Computed values

hexagonal PbZnSi4N2 (#187); rVV10; volume: 17.1 Å³/atom
tetragonal CdIr4Ca2Si3 (#115); r2SCAN; formation energy: -0.75 eV/atom
tetragonal HfY2N2S2 (#139); MACE-MPA-0 (machine-learned potential); volume: 17.1 Å³/atom
anatase titanium dioxide (#141), +2% equibiaxial strain in (001); GFN1-xTB (tight binding); volume: 10.3 Å³/atom [expt.: unstrained TiO2 (I41/amd): volume = 11.35 Å³/atom (298 K, diffraction)]